Simulation summary

Q: What does r2SCAN+rVV10 give for InSiSe3 (space group P-31m)?
A: The bulk modulus is 33 GPa.

Q: What does r2SCAN+rVV10 give for monoclinic AgSb2Se4 (space group C2/m, no. 12)?
A: The bulk modulus is 44 GPa.

Q: What does DFT (r2SCAN) give for hexagonal Nb4InC2S (space group P-6m2, no. 187)?
A: The bulk modulus is 180 GPa.

Q: What does r2SCAN+rVV10 give for trigonal AgNb2Se4 (space group P3m1, no. 156)?
A: The bulk modulus is 57 GPa.

Task: estimate the r2SCAN+U result for monoclinic BaZnCoF6 (space group C2/c, no. 15).
Answer: bulk modulus 66 GPa

Q: What does DFT (r2SCAN) give for monoclinic Ba2Rh2In (space group C2/c, no. 15)?
A: The bulk modulus is 54 GPa.

Q: What does DFT (r2SCAN) give for orthorhombic Nb6Mo5Ir (space group Immm, no. 71)?
A: The bulk modulus is 234 GPa.

Q: What does DFT (r2SCAN) give for cubic YScRhIr (space group F-43m, no. 216)?
A: The bulk modulus is 144 GPa.

Q: What does DFT (r2SCAN) give for rhombohedral SrZrO3 (strontium zirconate) (space group R-3, no. 148)?
A: The bulk modulus is 125 GPa.
Experiment gives SrZrO3 (Pnma) a bulk modulus of 157 GPa (powder, quoted from McKnight et al. and Knight and Bull).

Q: What does DFT (r2SCAN) give for hexagonal ThCd3 (space group P6_3/mmc, no. 194)?
A: The bulk modulus is 73 GPa.

Q: What does r2SCAN+rVV10 give for orthorhombic K2CaCdP2 (space group Ibam, no. 72)?
A: The bulk modulus is 30 GPa.

Q: What does DFT (r2SCAN) give for tetragonal Cd3SiO5 (tricadmium silicate) (space group P4/nmm, no. 129)?
A: The bulk modulus is 140 GPa.